Relaxed structures from a DFT study of Ni on Ti's site in TiO2 (I41/amd)

They can include metastable forms and reference structures, such as a clean host or a free molecule. Learned potentials proposed many of the starting structures, and made any amorphous part.

A periodic cell (NiO48Ti23, charge +1, net moment 3 μB), relaxed in HSE06 with forces of up to 0.14 eV/Å left:
72
Lattice="0 0 9.58 -7.5551 7.5551 0 -9.4438 -1.8888 4.79" pbc="T T T"
Ti -3.794 2.823 1.16
Ti -7.549 6.582 1.245
O -5.705 2.826 1.643
O -9.45 6.59 1.623
O -7.604 2.752 3.214
O -3.829 2.841 3.206
O -11.328 6.647 3.184
O -7.556 6.596 3.177
Ti -5.651 -0.956 3.599
Ti -5.751 2.836 3.609
Ti -9.479 3.01 3.644
Ti -9.448 6.693 3.588
O -5.655 0.942 4.021
O -1.812 0.992 3.985
O -13.211 4.714 4.004
O -5.702 4.714 4.014
O -9.454 4.774 3.988
O -9.438 0.939 4.191
O -9.432 -1.031 5.571
O -5.645 -0.957 5.566
O -13.243 2.833 5.566
O -5.649 2.837 5.575
O -9.451 2.908 5.572
O -9.44 6.65 5.553
Ni -9.44 0.939 6.005
Ti -5.643 0.934 5.952
Ti -1.852 0.967 5.995
Ti -13.215 4.711 5.995
Ti -9.436 4.738 6.036
Ti -5.652 4.721 5.995
O -11.399 0.944 6.416
O -7.482 0.936 6.417
O -3.731 0.947 6.434
O -15.099 4.695 6.423
O -11.336 4.746 6.423
O -7.541 4.739 6.413
O -9.44 0.936 7.806
O -5.605 0.91 7.997
O -1.83 0.993 8.004
O -13.216 4.708 7.984
O -9.432 4.71 7.968
O -5.66 4.66 7.973
Ti -7.369 0.897 8.347
Ti -11.511 0.979 8.347
Ti -3.687 0.933 8.396
Ti -7.544 4.627 8.381
Ti -15.101 4.704 8.388
Ti -11.337 4.73 8.39
O -7.598 -0.945 8.781
O -11.272 2.816 8.783
O -7.605 2.77 8.775
O -3.769 2.819 8.811
O -7.525 6.544 8.778
O -11.277 6.603 8.804
O -7.559 4.67 10.343
O -7.543 0.923 10.352
O -3.796 0.927 10.365
O -11.347 0.952 10.354
O -15.092 4.725 10.358
O -11.351 4.707 10.356
Ti -7.561 -0.943 10.785
Ti -11.312 2.812 10.784
Ti -7.579 2.793 10.784
Ti -11.335 6.593 10.783
O -9.426 -0.961 11.217
O -5.672 -0.964 11.212
O -13.208 2.849 11.213
O -9.454 2.848 11.216
O -7.559 -0.903 12.787
O -11.317 2.767 12.787
Ti -9.401 -1.135 13.224
Ti -13.228 2.837 13.176

A periodic cell (NiO48Ti23, charge +1, net moment 5 μB), relaxed in HSE06 with forces of up to 0.18 eV/Å left:
72
Lattice="0 0 9.58 -7.5551 7.5551 0 -9.4438 -1.8888 4.79" pbc="T T T"
Ti -3.76 2.821 1.177
Ti -7.554 6.617 1.23
O -5.687 2.835 1.64
O -9.447 6.598 1.622
O -7.59 2.766 3.2
O -3.818 2.832 3.205
O -11.326 6.634 3.185
O -7.555 6.607 3.174
Ti -5.648 -0.961 3.598
Ti -5.729 2.827 3.602
Ti -9.474 2.988 3.591
Ti -9.443 6.672 3.595
O -9.409 0.947 3.953
O -5.661 0.937 4.022
O -1.825 0.976 3.999
O -13.213 4.71 4.008
O -5.698 4.71 4.014
O -9.443 4.758 4
O -9.451 -0.981 5.55
O -5.654 -0.957 5.57
O -13.231 2.828 5.571
O -5.667 2.825 5.578
O -9.466 2.859 5.56
O -9.449 6.631 5.559
Ti -5.65 0.928 5.961
Ni -9.405 0.971 5.995
Ti -1.866 0.957 5.995
Ti -13.219 4.709 5.994
Ti -9.444 4.727 6.027
Ti -5.661 4.713 5.993
O -11.364 0.926 6.439
O -7.517 0.916 6.431
O -3.746 0.934 6.427
O -15.105 4.714 6.419
O -11.335 4.732 6.419
O -7.553 4.718 6.411
O -5.616 0.923 7.989
O -9.431 0.964 8.034
O -1.844 0.99 7.99
O -13.22 4.707 7.98
O -9.438 4.703 7.967
O -5.665 4.67 7.973
Ti -7.388 0.905 8.397
Ti -3.706 0.937 8.394
Ti -11.485 0.968 8.378
Ti -7.551 4.649 8.389
Ti -15.104 4.698 8.389
Ti -11.338 4.732 8.391
O -7.586 -0.947 8.794
O -11.286 2.818 8.791
O -7.591 2.786 8.789
O -3.759 2.82 8.813
O -11.285 6.604 8.803
O -7.535 6.559 8.782
O -7.55 4.692 10.348
O -11.365 0.948 10.373
O -7.518 0.928 10.375
O -3.791 0.93 10.365
O -15.095 4.716 10.359
O -11.357 4.711 10.355
Ti -7.556 -0.952 10.787
Ti -11.325 2.817 10.781
Ti -7.556 2.816 10.785
Ti -11.331 6.596 10.783
O -9.429 -0.983 11.198
O -5.666 -0.97 11.212
O -13.219 2.844 11.211
O -9.452 2.872 11.196
O -7.556 -0.916 12.78
O -11.322 2.78 12.775
Ti -9.409 -1.108 13.19
Ti -13.236 2.83 13.178

A periodic cell (NiO48Ti23, charge +4, net moment 4 μB), relaxed in DD-RSH-CAM with forces of up to 0.39 eV/Å left:
72
Lattice="0 0 9.58 -7.5551 7.5551 0 -9.4438 -1.8888 4.79" pbc="T T T"
Ti -3.874 2.854 1.175
Ti -7.496 6.366 1.273
O -9.387 6.711 1.598
O -5.713 2.856 1.66
O -11.302 6.654 3.141
O -7.623 2.759 3.19
O -3.864 2.844 3.235
O -7.529 6.583 3.175
Ti -5.609 -0.971 3.588
Ti -5.762 2.814 3.631
Ti -9.516 3.067 3.554
Ti -9.423 6.711 3.553
O -9.604 0.858 3.978
O -5.641 0.923 4.011
O -1.811 1.015 3.994
O -13.222 4.721 4.009
O -5.708 4.693 4.047
O -9.451 4.811 3.951
O -5.61 -0.962 5.55
O -9.432 2.944 5.483
O -9.462 6.66 5.525
O -13.22 2.828 5.557
O -5.764 2.777 5.588
Ti -5.41 0.891 5.912
Ti -1.845 0.991 5.911
O -8.929 -0.595 6.015
O -8.004 0.296 5.964
Ni -9.737 1.23 5.967
Ti -13.196 4.7 5.988
Ti -5.663 4.662 6.001
Ti -9.46 4.824 6.012
O -3.708 0.957 6.382
O -15.086 4.661 6.427
O -11.324 4.726 6.418
O -7.562 4.758 6.446
O -11.446 0.928 6.495
O -5.785 0.93 7.79
O -1.867 1.015 7.957
O -9.351 1.118 7.987
O -13.217 4.727 7.965
O -5.696 4.721 7.978
O -9.437 4.787 7.95
Ti -7.569 4.653 8.347
Ti -11.559 1.022 8.416
Ti -3.708 0.962 8.42
Ti -15.081 4.664 8.388
Ti -11.345 4.76 8.384
Ti -7.427 0.915 8.615
O -7.586 -0.948 8.828
O -7.62 2.813 8.81
O -3.841 2.828 8.815
O -11.334 2.853 8.803
O -11.33 6.644 8.788
O -7.542 6.72 8.964
O -3.815 0.953 10.319
O -11.307 4.745 10.345
O -7.454 0.927 10.411
O -11.352 0.968 10.363
O -15.056 4.686 10.366
O -7.566 4.66 10.385
Ti -7.423 -1.078 10.779
Ti -11.355 2.86 10.777
Ti -11.272 6.61 10.764
Ti -7.595 2.795 10.852
O -9.425 -1.051 11.146
O -5.63 -0.992 11.193
O -13.243 2.806 11.212
O -9.465 2.862 11.191
O -7.552 -0.916 12.731
O -11.349 2.835 12.751
Ti -9.416 -1.078 12.942
Ti -13.256 2.849 13.171

A periodic cell (NiO48Ti23, charge +3, net moment 1 μB), relaxed in DD-RSH-CAM with forces of up to 0.14 eV/Å left:
72
Lattice="0 0 9.58 -7.5551 7.5551 0 -9.4438 -1.8888 4.79" pbc="T T T"
Ti -3.827 2.833 1.164
Ti -7.561 6.357 1.244
O -5.733 2.842 1.617
O -9.441 6.585 1.628
O -7.618 2.809 3.14
O -11.336 6.616 3.143
O -3.903 2.848 3.218
O -7.561 6.598 3.169
Ti -9.563 2.897 3.495
Ti -9.462 6.645 3.549
Ti -5.651 -1 3.57
Ti -5.761 2.798 3.614
O -5.656 0.912 3.991
O -1.881 0.987 3.975
O -13.28 4.7 4
O -9.472 4.735 4.029
O -5.72 4.688 4.028
O -9.503 1.008 4.059
O -5.577 -0.986 5.533
O -13.25 2.826 5.544
O -9.421 6.689 5.536
O -5.735 2.774 5.562
O -9.577 2.954 5.698
O -8.14 -0.372 5.923
Ti -5.454 0.881 5.888
Ti -1.851 1.03 5.939
Ni -9.647 1.09 6.045
Ti -13.231 4.687 5.983
Ti -5.691 4.669 5.974
Ti -9.478 4.931 6.011
O -7.49 0.673 6.333
O -3.727 0.923 6.368
O -15.116 4.638 6.438
O -7.611 4.597 6.361
O -11.322 4.684 6.401
O -11.499 0.909 6.496
O -5.653 0.932 7.894
O -1.898 1.039 7.905
O -13.222 4.702 7.948
O -5.757 4.725 7.948
O -9.425 4.856 7.967
O -9.405 0.92 8.072
Ti -7.615 4.42 8.274
Ti -3.727 0.938 8.399
Ti -11.569 0.962 8.379
Ti -15.12 4.645 8.367
Ti -11.359 4.727 8.377
Ti -7.378 0.8 8.525
O -7.678 2.701 8.707
O -7.558 -1 8.798
O -11.314 2.833 8.782
O -3.835 2.834 8.808
O -11.326 6.614 8.785
O -7.582 7.258 9.303
O -7.58 4.64 10.214
O -3.814 0.93 10.322
O -11.425 0.975 10.349
O -11.351 4.713 10.324
O -7.442 0.913 10.364
O -15.158 4.677 10.368
Ti -11.401 2.851 10.747
Ti -7.488 -1.073 10.806
Ti -7.554 2.756 10.83
Ti -11.324 6.601 10.75
O -5.645 -1.025 11.168
O -9.432 -0.86 11.156
O -13.28 2.813 11.195
O -9.494 2.82 11.202
O -7.531 -0.91 12.682
O -11.394 2.863 12.737
Ti -9.438 -0.701 13.022
Ti -13.299 2.829 13.166

A periodic cell (NiO48Ti23, charge +1, net moment 1 μB), relaxed in DD-RSH-CAM with forces of up to 0.12 eV/Å left:
72
Lattice="0 0 9.58 -7.5551 7.5551 0 -9.4438 -1.8888 4.79" pbc="T T T"
Ti -3.767 2.837 1.177
Ti -7.536 6.435 1.201
O -5.689 2.83 1.632
O -9.415 6.614 1.611
O -11.312 6.619 3.149
O -7.581 2.825 3.168
O -3.858 2.821 3.216
O -7.548 6.531 3.174
Ti -9.468 2.757 3.495
Ti -5.634 -0.963 3.595
Ti -5.729 2.831 3.61
Ti -9.425 6.588 3.567
O -9.439 0.933 3.962
O -5.686 0.931 4.03
O -1.842 0.973 4
O -13.211 4.714 4.006
O -5.672 4.72 4.019
O -9.46 4.717 4.051
O -5.622 -0.967 5.547
O -13.269 2.841 5.546
O -9.443 6.664 5.541
O -5.672 2.835 5.56
O -9.441 -1.015 5.704
O -9.437 2.884 5.688
Ni -9.438 0.93 6.048
Ti -5.669 0.927 5.966
Ti -1.924 1.018 5.973
Ti -13.216 4.715 5.98
Ti -5.661 4.708 5.973
Ti -9.453 4.887 5.995
O -3.749 0.94 6.419
O -11.315 4.681 6.397
O -7.574 4.713 6.398
O -15.122 4.752 6.397
O -7.44 0.915 6.484
O -11.44 0.966 6.482
O -13.216 4.712 7.936
O -5.679 4.696 7.943
O -5.575 0.933 8.007
O -1.856 0.933 7.954
O -9.442 4.778 7.961
O -9.44 0.933 8.131
Ti -11.511 0.943 8.377
Ti -7.364 0.933 8.378
Ti -3.703 0.929 8.401
Ti -15.113 4.718 8.38
Ti -11.323 4.71 8.38
Ti -7.564 4.722 8.352
O -7.574 -0.946 8.793
O -11.301 2.819 8.796
O -7.583 2.792 8.787
O -3.744 2.832 8.818
O -11.305 6.596 8.807
O -7.528 6.605 8.838
O -3.766 0.928 10.348
O -15.114 4.723 10.335
O -11.324 4.707 10.337
O -7.557 4.654 10.328
O -7.46 0.919 10.379
O -11.426 0.959 10.379
Ti -7.501 -0.966 10.767
Ti -7.516 2.749 10.764
Ti -11.367 2.841 10.77
Ti -11.323 6.61 10.763
O -5.641 -0.975 11.189
O -9.423 -0.899 11.202
O -9.456 2.776 11.204
O -13.237 2.857 11.192
O -7.526 -0.969 12.735
O -11.349 2.833 12.738
Ti -9.408 -0.897 13.062
Ti -13.244 2.834 13.173

A periodic cell (NiO48Ti23, charge -2, net moment 2 μB), relaxed in DD-RSH-CAM with forces of up to 0.22 eV/Å left:
72
Lattice="0 0 9.58 -7.5551 7.5551 0 -9.4438 -1.8888 4.79" pbc="T T T"
Ti -3.75 2.83 1.227
Ti -7.558 6.638 1.169
O -5.689 2.832 1.641
O -9.451 6.608 1.618
O -7.571 2.843 3.167
O -3.821 2.835 3.199
O -11.336 6.625 3.164
O -7.552 6.633 3.16
Ti -5.669 -0.937 3.591
Ti -9.443 2.792 3.615
Ti -5.67 2.83 3.59
Ti -9.44 6.614 3.596
O -9.442 0.943 3.888
O -5.687 0.941 4.026
O -1.901 0.961 4.018
O -13.218 4.721 4.019
O -5.681 4.725 4.022
O -9.446 4.764 3.987
O -9.443 -1.035 5.516
O -9.448 2.924 5.516
O -9.443 6.634 5.544
O -5.66 -0.953 5.557
O -13.234 2.841 5.558
O -5.665 2.841 5.567
Ni -9.444 0.944 5.987
Ti -5.693 0.948 6.016
Ti -1.89 0.944 5.989
Ti -13.221 4.721 5.988
Ti -9.441 4.694 5.958
Ti -5.667 4.721 5.989
O -3.755 0.951 6.431
O -15.102 4.714 6.418
O -11.341 4.736 6.418
O -7.549 4.732 6.407
O -11.423 0.949 6.459
O -7.464 0.944 6.459
O -9.445 4.692 7.949
O -5.622 0.935 7.988
O -1.872 0.929 7.957
O -13.22 4.719 7.957
O -5.662 4.698 7.954
O -9.443 0.942 8.088
Ti -11.294 0.942 8.358
Ti -7.593 0.945 8.359
Ti -3.774 0.946 8.38
Ti -15.117 4.726 8.382
Ti -11.326 4.716 8.382
Ti -7.559 4.716 8.383
O -7.539 -0.954 8.812
O -11.341 2.841 8.812
O -7.539 2.816 8.808
O -3.749 2.834 8.818
O -11.309 6.606 8.812
O -7.546 6.567 8.777
O -15.109 4.718 10.346
O -11.341 4.727 10.347
O -7.562 4.699 10.333
O -7.551 0.935 10.372
O -3.786 0.938 10.357
O -11.342 0.954 10.371
Ti -7.567 -0.93 10.778
Ti -11.32 2.82 10.778
Ti -7.554 2.835 10.778
Ti -11.331 6.611 10.779
O -9.435 -0.948 11.183
O -5.662 -0.945 11.208
O -13.226 2.841 11.208
O -9.454 2.841 11.183
O -7.546 -0.959 12.743
O -11.342 2.841 12.742
Ti -9.444 -0.909 13.195
Ti -13.219 2.825 13.173

A periodic cell (NiO48Ti23, charge -4), relaxed in DD-RSH-CAM with forces of up to 0.11 eV/Å left:
72
Lattice="0 0 9.58 -7.5551 7.5551 0 -9.4438 -1.8888 4.79" pbc="T T T"
Ti -3.764 2.831 1.214
Ti -7.573 6.635 1.152
O -5.66 2.828 1.623
O -9.43 6.595 1.607
O -7.548 2.835 3.154
O -3.812 2.83 3.188
O -11.322 6.618 3.153
O -7.545 6.632 3.154
Ti -5.669 -0.951 3.575
Ti -9.441 2.76 3.6
Ti -5.656 2.823 3.577
Ti -9.432 6.601 3.585
O -9.444 0.947 3.878
O -5.677 0.94 4.013
O -1.903 0.952 4.013
O -13.219 4.733 4.006
O -5.675 4.719 4.008
O -9.433 4.773 3.974
O -9.438 -1.025 5.505
O -13.229 2.848 5.55
O -9.459 2.922 5.499
O -9.453 6.62 5.544
O -5.669 -0.95 5.552
O -5.665 2.829 5.558
Ti -9.442 4.715 5.949
Ni -9.448 0.96 5.987
Ti -5.695 0.958 6.008
Ti -1.886 0.968 5.984
Ti -13.232 4.725 5.978
Ti -5.666 4.733 5.985
O -7.495 0.948 6.448
O -3.782 0.947 6.418
O -15.101 4.709 6.402
O -11.351 4.742 6.407
O -7.569 4.734 6.398
O -11.405 0.951 6.453
O -13.235 4.722 7.948
O -9.463 4.715 7.946
O -5.672 4.717 7.944
O -1.888 0.944 7.951
O -5.651 0.952 7.98
O -9.448 0.941 8.095
Ti -11.263 0.938 8.353
Ti -7.562 0.944 8.356
Ti -3.761 0.939 8.373
Ti -15.107 4.726 8.377
Ti -11.305 4.71 8.375
Ti -7.546 4.709 8.37
O -7.535 -0.96 8.801
O -11.349 2.834 8.799
O -7.55 2.819 8.795
O -3.77 2.843 8.801
O -11.331 6.607 8.798
O -7.567 6.577 8.762
O -3.777 0.946 10.349
O -15.104 4.707 10.341
O -11.33 4.726 10.342
O -7.545 4.712 10.329
O -11.34 0.943 10.372
O -7.538 0.938 10.368
Ti -7.578 -0.925 10.774
Ti -11.331 2.832 10.772
Ti -7.583 2.832 10.769
Ti -11.348 6.611 10.766
O -9.443 -0.959 11.168
O -5.651 -0.96 11.194
O -13.226 2.836 11.193
O -9.433 2.836 11.163
O -7.544 -0.963 12.734
O -11.328 2.846 12.732
Ti -9.442 -0.928 13.18
Ti -13.212 2.814 13.155

A periodic cell (NiO48Ti23, charge -4, net moment 2 μB), relaxed in DD-RSH-CAM with forces of up to 0.15 eV/Å left:
72
Lattice="0 0 9.58 -7.5551 7.5551 0 -9.4438 -1.8888 4.79" pbc="T T T"
Ti -3.758 2.823 1.217
Ti -7.564 6.632 1.16
O -5.663 2.831 1.619
O -9.43 6.583 1.624
O -7.559 2.83 3.128
O -3.815 2.813 3.2
O -11.301 6.628 3.193
O -7.542 6.634 3.152
Ti -5.669 -0.951 3.606
Ti -9.438 2.771 3.579
Ti -5.658 2.818 3.57
Ti -9.426 6.605 3.595
O -9.443 0.944 3.881
O -5.68 0.943 4.025
O -1.88 0.96 4.026
O -5.686 4.702 3.968
O -9.418 4.771 3.969
O -13.209 4.79 4.055
O -9.448 -1.03 5.519
O -5.667 2.839 5.545
O -9.479 2.919 5.483
O -9.475 6.626 5.544
O -5.655 -0.923 5.593
O -13.227 2.838 5.588
Ti -9.455 4.701 5.934
Ni -9.445 0.95 5.977
Ti -5.69 0.964 6.012
Ti -1.888 0.96 6.002
Ti -13.23 4.726 5.976
Ti -5.67 4.734 5.957
O -7.475 0.971 6.441
O -3.775 0.967 6.446
O -15.101 4.713 6.395
O -11.35 4.742 6.407
O -7.593 4.738 6.356
O -11.413 0.933 6.461
O -9.466 4.711 7.927
O -5.732 4.73 7.887
O -5.645 0.94 7.991
O -1.909 0.922 7.989
O -13.225 4.717 7.957
O -9.447 0.947 8.075
Ti -7.542 4.731 8.337
Ti -11.269 0.933 8.351
Ti -3.781 0.945 8.407
Ti -7.574 0.955 8.351
Ti -15.107 4.727 8.373
Ti -11.316 4.714 8.372
O -7.548 2.853 8.749
O -7.539 -0.949 8.761
O -11.34 2.838 8.789
O -11.336 6.589 8.825
O -7.574 6.588 8.761
O -3.766 2.763 8.861
O -7.525 1.013 10.307
O -15.116 4.654 10.295
O -11.32 4.708 10.344
O -7.531 4.72 10.3
O -3.783 0.903 10.393
O -11.343 0.953 10.371
Ti -7.556 2.83 10.736
Ti -7.568 -0.927 10.772
Ti -11.324 2.823 10.775
Ti -11.349 6.595 10.803
O -9.417 2.844 11.129
O -9.521 -0.958 11.221
O -5.597 -0.981 11.249
O -13.221 2.837 11.154
O -11.264 2.855 12.686
O -7.555 -0.959 12.777
Ti -9.449 -0.917 13.185
Ti -13.216 2.817 13.162

A periodic cell (NiO48Ti23, charge -4, net moment 2 μB), relaxed in DD-RSH-CAM:
72
Lattice="0 0 9.58 -7.5551 7.5551 0 -9.4438 -1.8888 4.79" pbc="T T T"
Ti -3.751 2.839 1.238
Ti -7.566 6.641 1.165
O -5.682 2.866 1.634
O -9.448 6.607 1.629
O -7.571 2.822 3.151
O -3.824 2.802 3.203
O -11.313 6.626 3.211
O -7.556 6.626 3.152
Ti -5.67 -0.949 3.589
Ti -9.438 2.775 3.614
Ti -5.664 2.816 3.581
Ti -9.435 6.596 3.604
O -9.447 0.948 3.895
O -5.687 0.93 4.024
O -1.89 0.947 4.045
O -13.214 4.722 4.006
O -5.69 4.691 3.982
O -9.425 4.756 3.972
O -9.47 -1.024 5.525
O -9.437 2.914 5.509
O -5.661 -0.953 5.57
O -5.642 2.82 5.553
O -13.24 2.851 5.558
O -9.448 6.609 5.554
Ni -9.447 0.945 5.991
Ti -1.886 0.948 6.017
Ti -5.692 0.951 6.016
Ti -13.223 4.728 5.996
Ti -9.442 4.7 5.965
Ti -5.66 4.732 5.955
O -7.471 0.948 6.446
O -15.132 4.707 6.371
O -11.339 4.73 6.38
O -7.519 4.729 6.364
O -3.777 0.922 6.453
O -11.416 0.976 6.478
O -13.292 4.707 7.912
O -9.371 4.711 7.896
O -5.644 4.724 7.932
O -1.907 0.944 8.002
O -5.642 0.965 7.993
O -9.442 0.941 8.083
Ti -11.275 0.934 8.385
Ti -3.785 0.937 8.412
Ti -7.587 0.95 8.365
Ti -15.109 4.726 8.363
Ti -11.322 4.718 8.383
Ti -7.556 4.728 8.352
O -7.543 -0.946 8.772
O -7.527 2.852 8.767
O -3.765 2.856 8.829
O -7.546 6.588 8.767
O -11.352 2.762 8.86
O -11.336 6.681 8.869
O -7.545 1.021 10.324
O -15.075 4.648 10.295
O -7.577 4.718 10.311
O -11.346 0.922 10.414
O -3.787 0.977 10.398
O -11.335 4.719 10.387
Ti -7.567 -0.935 10.772
Ti -11.323 2.826 10.768
Ti -7.564 2.832 10.753
Ti -11.339 6.611 10.794
O -9.514 -0.978 11.237
O -13.209 2.819 11.205
O -9.452 2.846 11.18
O -5.597 -0.937 11.25
O -7.549 -0.961 12.781
O -11.337 2.843 12.759
Ti -9.447 -0.915 13.188
Ti -13.214 2.822 13.172

A periodic cell (NiO48Ti23, charge +4), relaxed in DD-RSH-CAM with forces of up to 0.17 eV/Å left:
72
Lattice="0 0 9.58 -7.5551 7.5551 0 -9.4438 -1.8888 4.79" pbc="T T T"
Ti -3.834 2.886 1.165
Ti -7.551 6.254 1.299
O -5.674 2.794 1.616
O -9.402 6.712 1.599
O -3.794 2.844 3.134
O -11.324 6.655 3.141
O -7.596 2.721 3.183
O -7.562 6.534 3.179
Ti -9.47 3.119 3.527
Ti -5.631 -0.927 3.572
Ti -5.704 2.837 3.588
Ti -9.456 6.755 3.573
O -5.666 0.95 4.014
O -1.863 1.019 3.966
O -5.679 4.704 3.983
O -13.208 4.757 3.991
O -9.449 4.796 3.98
O -9.431 -0.311 4.916
O -5.723 -0.91 5.539
O -9.441 2.825 5.492
O -5.666 2.841 5.546
O -13.274 2.864 5.548
O -9.524 6.643 5.535
O -9.43 -0.896 5.943
Ti -5.654 0.968 5.945
Ti -1.964 1.047 5.898
Ti -5.628 4.713 5.963
Ti -13.228 4.76 5.957
Ti -9.489 4.851 6.037
O -3.774 0.991 6.382
Ni -9.45 1.349 6.376
O -15.162 4.767 6.367
O -11.35 4.76 6.392
O -7.551 4.756 6.42
O -11.235 1.111 6.475
O -7.635 1.054 6.471
O -5.624 0.933 7.938
O -1.785 1.019 7.882
O -9.458 4.692 7.92
O -5.659 4.717 7.931
O -13.24 4.759 7.913
O -9.443 1.268 8.058
Ti -7.515 4.575 8.308
Ti -7.42 0.94 8.363
Ti -3.738 0.994 8.379
Ti -11.465 1.083 8.388
Ti -15.091 4.696 8.369
Ti -11.368 4.779 8.371
O -7.551 -0.938 8.746
O -7.45 2.803 8.821
O -11.438 2.908 8.828
O -3.758 2.859 8.796
O -11.292 6.659 8.787
O -7.565 6.484 8.876
O -7.618 0.9 10.333
O -11.306 0.996 10.342
O -3.71 0.996 10.32
O -15.021 4.706 10.301
O -11.307 4.784 10.35
O -7.571 4.579 10.419
Ti -7.45 -0.975 10.665
Ti -11.301 6.658 10.745
Ti -7.567 2.692 10.816
Ti -11.35 2.907 10.779
O -9.442 -1.189 10.945
O -5.655 -0.893 11.182
O -13.204 2.855 11.207
O -9.455 2.883 11.214
Ti -9.423 -1.446 12.702
O -7.638 -0.933 12.676
O -11.308 2.816 12.769
Ti -13.219 2.864 13.167

A periodic cell (NiO48Ti23, charge +4, net moment 6 μB), relaxed in DD-RSH-CAM with forces of up to 0.32 eV/Å left:
72
Lattice="0 0 9.58 -7.5551 7.5551 0 -9.4438 -1.8888 4.79" pbc="T T T"
Ti -3.837 2.861 1.169
Ti -7.533 6.22 1.285
O -5.677 2.79 1.604
O -9.394 6.67 1.576
O -3.838 2.844 3.149
O -11.328 6.708 3.129
O -7.616 2.748 3.162
O -7.543 6.568 3.151
Ti -9.476 3.207 3.48
Ti -9.444 6.795 3.521
Ti -5.631 -0.936 3.567
Ti -5.742 2.824 3.591
O -9.459 4.893 3.884
O -5.71 0.939 4.018
O -1.846 1.05 3.963
O -13.216 4.745 3.989
O -5.695 4.69 3.988
O -9.431 -0.227 4.947
O -9.43 3.014 5.382
O -5.732 -0.924 5.54
O -13.218 2.839 5.549
O -5.704 2.822 5.548
O -9.524 6.676 5.495
Ti -5.688 0.946 5.948
Ti -1.986 1.03 5.908
O -9.441 -0.828 5.964
Ti -13.225 4.742 5.953
Ti -5.643 4.701 5.968
Ti -9.485 4.888 5.987
O -3.791 0.967 6.382
O -15.139 4.689 6.363
O -11.341 4.79 6.379
O -7.553 4.796 6.412
O -7.646 1.014 6.533
O -11.2 1.065 6.544
Ni -9.454 1.623 6.452
O -1.783 1.017 7.865
O -13.225 4.733 7.911
O -9.454 4.686 7.894
O -5.672 4.67 7.949
O -5.588 0.931 7.962
O -9.443 1.158 8.323
Ti -7.534 4.575 8.295
Ti -7.339 0.884 8.404
Ti -3.697 0.984 8.374
Ti -11.544 1.064 8.449
Ti -15.081 4.672 8.352
Ti -11.35 4.786 8.354
O -7.533 -0.969 8.75
O -7.567 2.767 8.795
O -3.737 2.849 8.799
O -11.372 2.895 8.813
O -11.264 6.649 8.778
O -7.563 6.498 8.877
O -3.7 0.984 10.322
O -15.016 4.68 10.299
O -11.322 4.773 10.337
O -7.525 0.871 10.367
O -11.403 0.995 10.376
O -7.558 4.554 10.386
Ti -7.429 -1.021 10.682
Ti -11.292 6.643 10.742
Ti -7.581 2.661 10.806
Ti -11.361 2.907 10.777
O -9.436 -1.198 10.958
O -5.638 -0.943 11.179
O -13.222 2.852 11.212
O -9.463 2.851 11.164
Ti -9.413 -1.422 12.708
O -7.624 -0.962 12.662
O -11.307 2.852 12.749
Ti -13.222 2.853 13.167

A periodic cell (NiO48Ti23, charge -1, net moment 3 μB), relaxed in DD-RSH-CAM with forces of up to 0.19 eV/Å left:
72
Lattice="0 0 9.58 -7.5551 7.5551 0 -9.4438 -1.8888 4.79" pbc="T T T"
Ti -3.738 2.821 1.205
Ti -7.563 6.642 1.197
O -5.673 2.828 1.641
O -9.447 6.593 1.635
O -7.553 2.836 3.176
O -3.782 2.826 3.184
O -11.328 6.6 3.173
O -7.552 6.611 3.175
Ti -5.662 -0.952 3.596
Ti -9.437 2.791 3.621
Ti -5.664 2.831 3.591
Ti -9.436 6.592 3.612
O -9.395 0.937 4.008
O -5.661 0.936 4.024
O -1.885 0.94 4.026
O -13.21 4.712 4.021
O -9.434 4.721 4.032
O -5.66 4.719 4.025
O -9.479 -0.968 5.558
O -5.652 -0.958 5.559
O -13.232 2.834 5.563
O -9.474 2.845 5.561
O -5.653 2.834 5.564
O -9.441 6.61 5.565
Ni -9.423 0.938 6.022
Ti -5.686 0.939 5.988
Ti -1.884 0.936 5.99
Ti -13.218 4.714 5.993
Ti -9.437 4.679 5.99
Ti -5.662 4.714 5.993
O -11.375 0.931 6.431
O -7.505 0.935 6.421
O -3.762 0.941 6.429
O -15.108 4.728 6.423
O -11.334 4.727 6.427
O -7.549 4.713 6.423
O -9.432 0.942 7.952
O -5.65 0.931 7.97
O -1.878 0.94 7.966
O -13.219 4.709 7.961
O -9.439 4.701 7.967
O -5.661 4.709 7.96
Ti -11.325 0.932 8.362
Ti -7.548 0.945 8.37
Ti -3.77 0.934 8.384
Ti -15.113 4.722 8.388
Ti -11.326 4.708 8.389
Ti -7.554 4.726 8.399
O -7.546 -0.952 8.817
O -11.325 2.826 8.815
O -7.537 2.822 8.818
O -3.765 2.825 8.819
O -11.319 6.599 8.815
O -7.54 6.595 8.819
O -11.321 0.941 10.357
O -7.562 0.936 10.358
O -3.786 0.928 10.355
O -15.112 4.716 10.353
O -11.335 4.713 10.354
O -7.56 4.711 10.353
Ti -7.566 -0.94 10.784
Ti -11.312 2.812 10.783
Ti -7.547 2.833 10.784
Ti -11.328 6.601 10.784
O -5.663 -0.951 11.213
O -9.438 -0.945 11.209
O -13.218 2.831 11.215
O -9.442 2.828 11.211
O -7.547 -0.966 12.751
O -11.328 2.815 12.751
Ti -9.439 -0.915 13.2
Ti -13.217 2.824 13.177
